Calculated properties

ordered GaSe0.5S0.5 (space group P-3m1) by rSCAN -> theoretical lowest direct band-gap energy E_dir 1.795 eV
V5Te4 (space group I4/m), +2.25% shear strain between [001] and [110] by PBEsol -> average nearest-neighbour interatomic distance 2.620 Å, min. Te–1NN distance 2.726 Å, first-shell Te bond distance (max.) 2.807 Å
AsTaO4 (space group P-4m2) by r2SCAN -> average volume per atom 11.1 Å³ per atom
4H-SnS2 (space group P63mc) by r²SCAN+rVV10 -> average volume per atom 23.1 Å³ per atom
ordered Mg0.25Cd0.75S (space group R3m) by HSE06 -> formation energy from the elements -0.94 eV per atom
Ta2PdSb3 (tantalum palladium antimonide) (space group P-4m2) by TPSS -> formation energy from the elements -0.13 eV per atom
intermetallic RuTi4Al5 (space group P4/mmm) by PBEsol -> elastic stiffness c33 158.0 GPa, elastic stiffness c44 116.9 GPa, νH 0.258, longitudinal wave speed cL in a polycrystal 7.013 km s⁻¹, transverse acoustic velocity vT in polycrystalline form 4.005 km s⁻¹, ΘD (elastic) 532.5 K
intermetallic BaNiPb3 (space group I4mm) by r2SCAN -> bulk modulus B0 52 GPa
CoNiAg6 (space group Cmmm) by PBEsol (remark: doubtful) -> spin polarization P close to the Fermi level -33.61 %
Mn5Ga (space group Cmmm) by PBEsol -> DOS near EF (about ±0.2 eV) 0.990 states/eV per atom, spin polarization P close to the Fermi level 38.67 %, Hill-averaged shear modulus GH 100.9 GPa, aggregate Young's modulus Y (VRH) 263.2 GPa, maximum atom-resolved spin moment 2.636 Bohr magnetons, νH 0.305
InGeP (space group P3m1), (0001)-plane biaxial strain: +0.75% by HSE06 -> average volume per atom 25.1 Å³ per atom
Pb2CdSnTe4 (lead cadmium tin telluride) (space group R3m) by r2SCAN -> harmonic average of the effective mass of holes over crystal directions 0.247 m_e
iron thioindate (FeIn2S4) (space group I-4) by r2SCAN -> maximum atom-resolved spin moment 3.417 Bohr magnetons
Rb3AgNa2Li2Te4 (space group Fmm2) by B3LYP -> theoretical lowest direct band-gap energy E_dir 2.081 eV
intermetallic Zr2Sn (space group P63/mmc) by HSE06 -> formation energy from the elements -0.56 eV per atom
dicalcium ruthenate (Ca2RuO4) (space group Cmce), P = 12 GPa by r2SCAN -> DOS near EF (about ±0.4 eV) 0.207 states/eV per atom, spin polarization P close to the Fermi level -57.43 %, maximum atom-resolved spin moment 1.429 Bohr magnetons; vs expt.: Ca2RuO4 (Pbca): ordered moment = 1.3 μB (for Ru, by neutron diffraction, on a powder)
KHCl2 (space group R-3m), cell parameters taken from KHBr2 by HISS -> elastic stiffness c33 14.98 GPa, elastic stiffness c44 2.24 GPa, νH 0.197, longitudinal wave speed cL in a polycrystal 2.448 km s⁻¹, transverse acoustic velocity vT in polycrystalline form 1.504 km s⁻¹, ΘD (elastic) 148.5 K
Sr4Ru2CoNiSi4 (space group C2) by HSE06 (remark: doubtful: it includes the strain energy of another functional's geometry) -> relative energy vs. I-42m ordering 17.02 meV per atom
Co2CuAl4 (space group I4/mmm) by PET-OMat-S (machine-learned potential) -> elastic stiffness c44 21.79 GPa, νH 0.355, longitudinal wave speed cL in a polycrystal 5.467 km s⁻¹, transverse acoustic velocity vT in polycrystalline form 2.592 km s⁻¹, ΘD (elastic) 363.5 K
FeTi2Si2 (iron titanium silicide) (space group C2/m) by LDA -> formation energy from the elements -0.83 eV per atom
LaNiO3 (lanthanum nickel oxide) (space group R-3c), (0001)-plane biaxial strain: -1.5% by PBEsol -> theoretical band gap 0.00 eV; vs expt.: unstrained LaNiO3 (R-3c): band gap = 0 eV (a metal, no gap)
CuAu-ordered In0.5Ga0.5P (space group P-4m2), (001)-plane biaxial strain: -1.2% by mBJ (remark: doubtful) -> CBM effective mass 0.16 m_e; vs expt.: In0.5Ga0.5P (alloy, F-43m): electron mass = 0.092 m_e (film, optically detected cyclotron resonance)
intermetallic NbRu2Ni (space group P4/mmm) by PBEsol -> DOS near EF (about ±0.2 eV) 0.824 states/eV per atom, mean carrier speed at the Fermi energy 4.308 10⁵ m/s
SnTaNbTe6 (tin tantalum niobium telluride) (space group Cm) by r²SCAN+rVV10 (remark: doubtful) -> DOS near EF (about ±0.2 eV) 0.394 states/eV per atom